Calculated properties

tetragonal HfVSi (space group I4/mmm, No. 139) by r2SCAN → mean atomic volume 15.9 Å^3/atom
triclinic Al11O15N (space group P1, No. 1) by r2SCAN+rVV10 → mean atomic volume 9.1 Å^3/atom
L21 Co2TiAl by r2SCAN → mean atomic volume 12.3 Å^3/atom
rhombohedral GeAs (space group R3m, No. 160) by r2SCAN → mean atomic volume 25.3 Å^3/atom
monoclinic Zr2TaC2 (space group C2/c, No. 15) by r2SCAN → mean atomic volume 14.8 Å^3/atom
KRuO4 (space group I41/a) by r2SCAN → mean atomic volume 16.8 Å^3/atom; vs experiment: volume 17.03 Å³/atom (diffraction)
ZnSO4 (space group F-43m) by r2SCAN → mean atomic volume 19.7 Å^3/atom; vs experiment: ZnSO4 (Pnma): volume 11.55 Å³/atom (diffraction)
cubic K3TaTe4 (space group I-43m, No. 217) by r2SCAN+rVV10 → mean atomic volume 37.8 Å^3/atom
orthorhombic K3CoBr5 (space group Pnma, No. 62) by r2SCAN+U+rVV10 → mean atomic volume 31.7 Å^3/atom
tetragonal Ca2Cu6P5 (space group I4/mmm, No. 139) by r2SCAN → mean atomic volume 15.0 Å^3/atom
tetragonal Zn5In2Te8 (space group I-4m2, No. 119) by r2SCAN+rVV10 → mean atomic volume 30.7 Å^3/atom
monoclinic Zn2Sn2SbAs3 (space group C2, No. 5) by r2SCANh → mean atomic volume 26.6 Å^3/atom
SrTi3O7 (space group P21/m) by HSE06 → mean atomic volume 12.1 Å^3/atom
hexagonal Sr3IrN3 (space group P63/m, No. 176) by r2SCAN → mean atomic volume 19.4 Å^3/atom
rhombohedral Y2O3 (space group R-3c, No. 167) by r2SCAN → mean atomic volume 14.6 Å^3/atom; vs experiment: Y2O3 (Ia-3): volume 14.89 Å³/atom (diffraction)
wurtsalt ZnZrN2 by r2SCAN+rVV10 → mean atomic volume 12.2 Å^3/atom